DFT results

Task: estimate the hybrid DFT (HSE06) result for Cs2SnClBr5 (I4mm) (on the lattice of Cs2GeClBr5).
Answer: average nearest-neighbor distance 2.855 Å and average distance from the Sn site to its 6 nearest neighbors 2.587 Å

Q: What does rVV10 give for triclinic F2 Ni1 O2 (P-1, triclinic) (+2.4% strain along the [010] axis, no transverse cell relaxation) (remark: without LO-TO splitting)?
A: The highest phonon wavenumber at q = 0 (without LO–TO splitting) is 1186 cm⁻¹.

Q: What does hybrid DFT (HSE06) give for monoclinic Au1 La1 S3 (P2_1/m, monoclinic)?
A: The computed band gap is 1.82 eV.

Task: estimate the vdW-DF-C09 result for rhombohedral F6 Ni1 Sn1 (R-3, rhombohedral) (-3% strain along the [0001] axis, no transverse cell relaxation) (remark: doubtful: it relaxed to a cell whose proportions differ from the given one's by over 8%; without LO-TO splitting).
Answer: highest phonon wavenumber at q = 0 (without LO–TO splitting) 544 cm⁻¹

Task: estimate the PBE0 result for rhombohedral F6 Ge1 Hg1 (R-3, rhombohedral).
Answer: bulk modulus K 17 GPa

Task: estimate the DFT (PBEsol) result for Mg5S3SeTe (Imm2) (+6.75% shear strain between [100] and [010]).
Answer: low-frequency dielectric constant 7.3

Q: What does DD-RSH-CAM give for Ga4Te3Se3 (P1)?
A: The computed band gap is 2.26 eV.

Q: What does DFT (r2SCAN) give for Sc2S (P-3m1) (+1.2% uniaxial strain along [1-100])?
A: The unit cell dimension a is 3.570 Å, the c-axis lattice parameter is 5.729 Å, the density ρ is 3.228 g/cc, the average nearest-neighbor distance is 2.564 Å, the minimum first-shell distance around S is 2.564 Å and the maximum first-shell bond length around sulfur is 2.569 Å.

Task: estimate the DFT (PBEsol) result for orthorhombic Au1 B4 Ba2 Rh1 Ru2 (C222, orthorhombic).
Answer: Debye characteristic temperature from elastic data 341.7 K

Q: What does DFT (PBEsol) give for ScAlN2 (I41/amd) (+1.5% biaxial strain in the (001) plane)?
A: The E_strained − E_unstrained is 5.120 meV/atom and the average in-plane stress (tensile positive) is 5.551 GPa.

Task: estimate the PET-OMat-S (machine-learned potential) result for K4Na2PBi (P-6m2).
Answer: stiffness matrix element C44 7.60 GPa, Poisson's ratio (Voigt–Reuss–Hill average) 0.267, aggregate compressional wave velocity V_P 3.121 km s⁻¹, transverse elastic wave velocity in the polycrystal 1.760 km s⁻¹ and Debye characteristic temperature from elastic data 176.3 K

Q: What does MS-B86bl give for tetragonal Cu1 Mg4 Rh1 (I422, tetragonal)?
A: The mean density of states in a window of roughly ±0.2 eV centred on E_F is 0.236 states/eV per atom.

Task: estimate the PBEsol+D3 result for tetragonal Ba1 Bi1 Ca1 F1 (P4/nmm, tetragonal).
Answer: formation energy per atom -2.17 eV/atom

Q: What does PET-OMat-S (machine-learned potential) give for tetragonal Ge2 Nb2 Ta1 Zr1 (P4mm, tetragonal)?
A: The lowest zone-center optical phonon frequency (negative if imaginary) is 83.91 cm⁻¹.

Task: estimate the DFT (PBEsol) result for trigonal Mg1 Se4 Te2 Zn5 (P3m1, trigonal).
Answer: computed band gap 0.62 eV

Task: estimate the optB88-vdW result for tetragonal Cd1 Li1 O4 P1 (I-4, tetragonal).
Answer: harmonic average of the effective mass of holes over crystal directions 3.594 m0

Q: What does DFT (r2SCAN) give for tetragonal Al1 B1 Cu2 Se4 (I-4, tetragonal) (uniaxial strain ε = +1.5% along [001])?
A: The lowest zone-center optical phonon frequency (negative if imaginary) is 70.88 cm⁻¹.

Task: estimate the DFT (PBEsol) result for rhombohedral Hf2 N1 Se1 (R3m, rhombohedral).
Answer: direction-averaged ρλ 9.959 10⁻¹⁶ Ω m², ρ_0λ within the basal plane 11.09 10⁻¹⁶ Ω m², ρλ product along [001] 8.275 10⁻¹⁶ Ω m², Poisson's ratio (Voigt–Reuss–Hill average) 0.283, aggregate compressional wave velocity V_P 4.876 km s⁻¹ and transverse elastic wave velocity in the polycrystal 2.684 km s⁻¹

When WS2 (P63/mmc) is measured, the volume is 17.68 Å³/atom (diffraction).
Q: What does r²SCAN+rVV10 give for 2H-WS2 (P63/mmc)?
A: The mean atomic volume is 18.1 A^3/atom.

Task: estimate the hybrid DFT (HSE06) result for TlRbHgTe (F-43m).
Answer: density ρ 6.957 g/cc, average nearest-neighbor distance 3.632 Å, unit cell dimension a 8.388 Å and average distance from the Tl site to its 8 nearest neighbors 3.632 Å

Q: What does HSE06+D3(BJ) give for monoclinic Pt1 Se3 Ta1 Te1 (Cm, monoclinic) (ε_biax = -1.2% in the (100) plane)?
A: The computed band gap is 0.00 eV.

Task: estimate the PET-MAD-S 1.6 (machine-learned potential) result for orthorhombic Ta3 V1 W4 (Cmmm, orthorhombic).
Answer: bulk modulus K 198 GPa

Q: What does DFT (LDA) give for rhombohedral ordered In0.6Al0.4As (R3m, rhombohedral) (external pressure of 1 GPa)?
A: The mean atomic volume is 25.1 A^3/atom.

Q: What does DFT (PBEsol) give for tetragonal ordered Ga0.25Al0.75N (P-4m2, tetragonal)?
A: The lowest zone-center optical phonon frequency (negative if imaginary) is 182.0 cm⁻¹, the mean phonon thermal conductivity κ_ph at a temperature of 300 K is 114.2 W/m·K, the basal-plane (⊥ c) lattice thermal conductivity at T = 300 K is 136.5 W/m·K, the c-axis κ_lat at 300 K is 69.37 W/m·K and the isotropic average of the lattice thermal conductivity tensor at 300 K in the absence of isotopic disorder is 118.3 W/m·K.

Q: What does hybrid DFT (HSE06) give for tetragonal Ca1 Co2 Sb1 Si1 (I4mm, tetragonal) (remark: without LO-TO splitting)?
A: The highest phonon wavenumber at q = 0 (without LO–TO splitting) is 387 cm⁻¹.

Task: estimate the DFT (r2SCAN) result for tetragonal Ir1 Pt10 Rh1 (I4/mmm, tetragonal) (remark: without LO-TO splitting).
Answer: highest phonon wavenumber at q = 0 (without LO–TO splitting) 203 cm⁻¹

Task: estimate the rVV10 result for trigonal Pt1 S6 Sn1 Zr1 (P3m1, trigonal).
Answer: electron effective mass m* 0.55 m0

Task: estimate the hybrid DFT (HSE06) result for Na (Im-3m) (-1.5% biaxial strain in the (111) plane) (remark: doubtful: differences from other cells or methods may come from unequal k-meshes, smearings or other settings).
Answer: average in-plane stress (tensile positive) -0.306 GPa

Task: estimate the DFT (r2SCAN) result for monoclinic Al3 Ga3 In1 P4 Sb3 (Cm, monoclinic) (ε_biax = +1.5% in the (001) plane).
Answer: E_strained − E_unstrained 4.296 meV/atom and average in-plane stress (tensile positive) 1.842 GPa

Q: What does DFT (r2SCAN) give for monoclinic Al1 Be1 In1 S2 Se2 (C2, monoclinic)?
A: The ω_max(Γ) of the simulation cell is 520.1 cm⁻¹ and the mixing enthalpy with respect to I-4 BeInAlSe4 and I-4 BeInAlS4 is 4.829 meV/atom.

Q: What does DFT (r2SCAN) give for triclinic ordered Ba0.5Sr0.5Al2O4 (P1, triclinic)?
A: The formation energy per atom is -3.31 eV/atom.

Q: What does hybrid DFT (HSE06) give for orthorhombic Pd1 Y1 (Cmcm, orthorhombic) (uniaxial strain ε = -1.2% along [010])?
A: The lowest zone-center optical phonon frequency (negative if imaginary) is 91.58 cm⁻¹.